NaP2RbZn2 (No. 51) by rev-vdW-DF2 → E_f -0.42 eV/atom
B2CaO4 (No. 5) by r²SCAN, of the electrons alone, at long wavelengths → RI 1.654, optical birefringence 0.146
Al2K3O12V3 (No. 230) by r2SCAN meta-GGA → low-frequency dielectric constant 10.5
wurtzite InSb (P63mc), no spin by r2SCAN meta-GGA → crystal density 5.58 g/cm^3, cohesive energy (E_coh) 2.71 eV/atom; vs experimental value: InSb (F-43m): cohesive energy = 2.81 eV per atom (with the zero-point energy taken out); InSb (cubic, F-43m): density = 5.775 g/cm³ (300 K)
YCr2Ga (Fm-3m) by r²SCAN+rVV10 → largest atom-resolved magnetic moment 3.80 Bohr magnetons, saturation magnetization 0.00 T, energy change from FM to the most stable non-FM ordering -740 meV per magnetic atom
IrTh3 (No. 121) by r2SCAN meta-GGA → Fermi speed 2.18 10⁵ m/s
AlNaTe2 (No. 33) by r²SCAN+rVV10 → pressure dependence of the mean index of refraction d⟨n⟩/dP 113.60 10⁻³ per GPa, highest photoelastic stress coefficient 74.1 per TPa, maximum acousto-optical figure of merit n⁶p²/(ρv³) for longitudinal sound waves 121.06 10⁻¹⁵ s³/kg, Brillouin figure (n⁷p²/ρv)_max 1493.8 10⁻⁹ m² s/kg
cubic Laves phase Os2U by r2SCAN meta-GGA → magnetic moment per atom 0.67 μB per atom
Al5H5Li6 (No. 166) by r²SCAN+rVV10 → magnetic moment per atom 0.00 μB per atom
As2Au3KRb2 (No. 166), temperature: 600, bands: hse06, doping: 20 by Boltzmann transport at a constant relaxation time (r²SCAN's bands fitted to HSE06's, with spin-orbit coupling) → S (p-type, 10²⁰ cm⁻³, 600 K, constant τ) 312 μV/K, hole conductivity effective mass m*_c (p = 10²⁰ cm⁻³, T = 600 K) 1.08 m_0, complexity factor (p-type, 10²⁰ carriers/cm³, 600 K) 3.8, maximum p-type power factor at 600 K (τ = 10 fs) 38.2 μW/(cm K²), best-axis power factor S²σ at optimal hole doping at 600 K for a relaxation time of 10 fs 46.8 μW/(cm K²), p-type PF_best/PF_worst at 600 K and the optimal doping for the best axis 1.4
Y2SBr2 (R-3m) by r²SCAN+rVV10 → crystal density 4.72 g/cm^3, E_compound − E_competing phases -45 meV/atom, cohesive energy (E_coh) 5.08 eV/atom, N(E_F) 0.31 per eV per atom
ISSb (No. 62) by a calculation of effective masses (r²SCAN on HSE06+D3's structure, without spin-orbit coupling) → hole effective mass in the lightest direction 0.52 m_0, effective hole mass m_h* along the direction of largest mass 1.30 m_0, separation ΔE between the top valence band and the next lower band at the hole band edge 0.30 eV, minimum energy separation to the next conduction band for states near the CBM 0.00 eV, minimum energy spacing between the highest and second-highest valence bands near the band edge 0.00 eV
FePa7 (No. 63) by DFT (PBEsol) → magnetic moment per atom 0.00 μB per atom
BCuIr (No. 43) by phonons alone in PBEsol, at 300 K → electronic mean free path ℓ at T = 300 K 9.2 nm
NaPdSi (No. 129) by r2SCAN meta-GGA → magnetic moment per atom 0.00 μB per atom
Al2LiZn (No. 123) by anisotropic Eliashberg theory in r²SCAN → anisotropic Eliashberg T_c (r2SCAN) 0.5 K
AcAu5In (No. 119) by isotropic Eliashberg theory in PBEsol → isotropic Migdal–Eliashberg critical temperature 0.5 K
RaBa3N (P63/mmc) by r2SCAN meta-GGA → cell volume per atom 53.8 A^3/atom
Au3K2RbSb2 (No. 166) by r²SCAN+rVV10 → E_f -0.52 eV/atom
PdBeSi (F-43m) by r2SCAN meta-GGA → cell volume per atom 14.2 A^3/atom
AsCuZn (No. 216) by HSE06 hybrid DFT → calculated band gap 0.12 eV
RuSbTh (No. 189) by r2SCAN meta-GGA → E_f -0.78 eV/atom
Ba2N (P-31m) by r2SCAN meta-GGA → magnetic moment per atom 0.11 μB per atom
O3PdSr2 (No. 71) by PBEsol, harmonic → lowest Γ-point optical phonon frequency (PBEsol, negative if imaginary) -135 cm^-1, PBEsol maximum zone-center phonon frequency without the nonanalytic term 645 cm^-1, min ω_ph(q) over cell-doubling q (PBEsol, < 0 if imaginary) -133 cm^-1, PBEsol frequency of the most unstable phonon mode (negative, or 0 if no mode is unstable) -135 cm^-1, PBEsol highest phonon frequency ω_max 744 cm^-1
ilmenite-type NaNbO3 (No. 148) by r2SCAN meta-GGA → low-frequency dielectric constant 14.1; vs experimental value: NaNbO3 (perovskite, Pbcm): static permittivity = 350
TcBe2 (P63/mmc) by r2SCAN meta-GGA → calculated band gap 0.00 eV
Ag6AsS6Sb (No. 146) by r2SCAN meta-GGA → crystal density 5.51 g/cm^3, E_compound − E_competing phases 7 meV/atom, cohesive energy (E_coh) 3.07 eV/atom
1T-S2Ta, wavelength: 1550, thickness: 10 by r²SCAN, from the optical spectrum → Drude plasma frequency 4.74 eV; vs experimental value: S2Ta (P63/mmc): plasma energy = 2.98 eV (roughly, in the basal plane, from the integrated optical conductivity, on a single crystal)
SSeTa (No. 156) by DFT-LDA → crystal density 8.49 g/cm^3, N(E_F) 0.59 per eV per atom
AlCsS2 (No. 15) by DD-RSH-CAM with spin-orbit coupling → calculated DD-RSH-CAM minimum direct gap minus fundamental gap 0.00 eV
LiP (P21/c), temperature: 300 by r2SCAN meta-GGA → lattice thermal conductivity along the most conductive direction at 300 K (BTE, r2SCAN) 2.98 W m⁻¹ K⁻¹, mean κ_lat at 300 K with no phonon–isotope scattering (r2SCAN phonon BTE) 2.11 W m⁻¹ K⁻¹, 4ph scattering rate Γ_4ph normalised by the total rate for heat-carrying modes at 300 K (BTE with r2SCAN force constants) 10 %, phonon MFP at 50% of cumulative κ_L at 300 K from the Boltzmann transport equation with r2SCAN 12.5 nm
AcTe2 (No. 129) by r²SCAN+rVV10, for the best-conducting or the mean polarisation → lowest plasmon energy (best-conducting or mean polarization) 1.97 eV